First-principles data

Compound & Space group & System & Functional & Remark & Result & expt. \\
\hline
Cd4Mg2S5Se & P3m1, trigonal & - & MACE-MPA-0+D3(BJ) (machine-learned potential) & - & heat of formation -0.93 eV per atom & - \\
CdHg5S3Te3 & P3m1, trigonal & - & PBE & doubtful: it includes the strain energy of another functional's geometry & heat of formation -0.17 eV per atom & - \\
potassium lutetium sulfide & R-3m, rhombohedral & biaxially strained by +3% in the (10-10) plane & r2SCAN & - & unit cell dimension a 3.936 angstrom; unit-cell edge length c 22.57 angstrom; D_calc 4.479 g/cc; average nearest-neighbor distance 2.832 angstrom; minimum first-shell coordination distance d_min of K 3.234 angstrom; longest K bond length in the first coordination shell 3.253 angstrom & unstrained KLuS2 (R-3m): a = 3.949 Å (X-ray diffraction) \\
niobium disulfide & P-3m1, trigonal & biaxially strained by +2% in the (0001) plane & r2SCAN+rVV10 & - & DOS near E_F (about ±0.2 eV) 0.670 states/eV per atom; mean Fermi speed 4.228 10⁵ m/s; E_strain 8.915 meV per atom; mean in-plane stress (negative in compression) 3.671 GPa & - \\
CoAu2Cu & C2/m & - & EAM (force field) & - & wavenumber of the lowest-lying optical phonon at the Brillouin zone centre (negative if imaginary) 86.29 cm-1 & - \\
PdAg2Cu3Sn2 & Pm & -2.4% uniaxial strain along [100], other dimensions held & TPSS & - & DOS near E_F (about ±0.2 eV) 0.315 states/eV per atom & - \\
Bi8Te9 & R-3m, rhombohedral & +2.25% [11-20] uniaxial strain & r2SCAN+rVV10 & - & calculated energy band gap 0.00 eV & - \\
O5Sn2Zn3 & R3m, rhombohedral & - & SevenNet-0 (machine-learned potential) & without LO-TO splitting & maximum zone-center phonon frequency (no LO-TO splitting) 500 cm-1 & - \\
ordered In0.5Al0.5N & P3m1, trigonal & -1.5% [0001] uniaxial strain & PBE0@PBE & - & calculated energy band gap 2.81 eV & In0.5Al0.5N (alloy, wurtzite, P63mc): optical gap = 2.56 eV (film, sputtered on sapphire, degenerate n-type 10^20-10^21 cm-3, Burstein-Moss shifted) \\
Co3Fe4Pd & Im-3m, cubic & shear strain of +2.4% between the [001] and [110] directions & LDA & - & average nearest-neighbor distance 2.418 angstrom; minimum first-shell coordination distance d_min of Pd 2.418 angstrom; longest Pd bond length in the first coordination shell 2.473 angstrom & - \\
cobalt monoboride & Pnma, orthorhombic & external pressure of 2.5 GPa & PBE & doubtful & DOS near E_F (about ±0.2 eV) 0.190 states/eV per atom & - \\
Ba2AlTaO6 & P4/mmm & - & PBEsol & doubtful & reciprocal of the direction-averaged inverse hole effective mass 1.344 m0 & - \\
Al4PAs3 & Pmm2 & - & r2SCAN & doubtful & reciprocal of the direction-averaged inverse hole effective mass 0.322 m0 & - \\
Ti2NbCN2 & P3m1 & - & SCAN & doubtful: it includes the strain energy of another functional's geometry & heat of formation -1.43 eV per atom & - \\
Bi2FeInO6 & R3, rhombohedral & - & PBEsol & - & total magnetic moment per atom 0.50 μB/atom & - \\
GaGeSb3SnTe8 & Pm, monoclinic & - & PBE+D3(BJ) & - & minimum first-shell coordination distance d_min of Sn 3.002 angstrom; longest Sn bond length in the first coordination shell 3.047 angstrom & - \\
Li2I3 & R-3c & - & PBEsol & - & heat of formation -1.04 eV per atom & - \\
ScCo3P2 & P6/mmm & - & PBE & - & DOS near E_F (about ±0.2 eV) 0.639 states/eV per atom; spin polarization around the Fermi energy 13.86 %; maximum local spin moment 0.052 μ_B & - \\
VAl3O6 & R3 & +2% biaxial strain in the (0001) plane, other dimensions held & PBE & doubtful: the gap is so narrow that the bands may be crossed or inverted & calculated energy band gap 0.14 eV & - \\
chromium niobate & Cmcm, orthorhombic & - & r2SCAN & not the ground state & total magnetic moment per atom 0.50 μB/atom & - \\
cubic gallium phosphide & - & - & rSCAN & - & volume 20.5 Å3/atom & volume = 20.24 Å³/atom (diffraction) \\
MgGeO2 & P4/nmm & - & LDA & doubtful & reciprocal of the direction-averaged inverse hole effective mass 1.545 m0 & - \\
CuPt-ordered GaP0.5As0.5 & - & - & PBE & - & single-crystal elastic constant C33 144.8 GPa; single-crystal elastic constant C44 40.59 GPa; ν_VRH 0.225; empirically estimated Vickers hardness 6.879 GPa; v_L (polycrystal) 5.299 km s⁻¹; shear sound speed (polycrystalline) 3.155 km s⁻¹ & - \\
BLaPt3 & P6/mmm, hexagonal & - & PET-OMat-S (machine-learned potential) & - & K_0 79 GPa & - \\
FeGeSc & P-62m, hexagonal & +1% biaxial (10-10) strain at constant perpendicular cell length & PBE & doubtful & total magnetic moment per atom 0.63 μB/atom & - \\
cubic SrTiO3 & Pm-3m & +1.5% uniaxial strain along [111] & rSCAN & - & effective mass of electrons 0.62 m0 & SrTiO3 (Pm-3m): electron mass = 1.8 mₑ (roughly, a density-of-states mass, at light doping, below 9 K, from the electronic specific heat, on Nb-doped single crystals) \\
Ge4S3SnTe2 & I4mm, tetragonal & - & TPSS & doubtful: the gap is so narrow that the bands may be crossed or inverted & calculated energy band gap 0.06 eV & - \\
ordered Sn0.25Si0.75C & Amm2, orthorhombic & -0.8% [100] uniaxial strain & GFN1-xTB (tight binding) & without LO-TO splitting & maximum zone-center phonon frequency (no LO-TO splitting) 814 cm-1 & - \\
ordered Cd0.5Zn0.5O & I41/amd, tetragonal & - & PBEsol & doubtful & DOS near E_F (about ±0.2 eV) 0.018 states/eV per atom & - \\
CoCl2 & - & sheet, +2% uniaxial strain along a shortest lattice vector & r2SCAN & - & ionization potential (IP) 7.00 eV & - \\
AgFeLiNi3O8 & R3m, rhombohedral & - & PBE+U & - & DOS near E_F (about ±0.4 eV) 0.430 states/eV per atom; spin polarization around the Fermi energy 97.77 %; maximum local spin moment 3.624 μ_B & - \\
AlIr3 & Pm-3m, cubic & - & MACE-MPA-0 (machine-learned potential) & - & heat of formation -0.35 eV per atom & - \\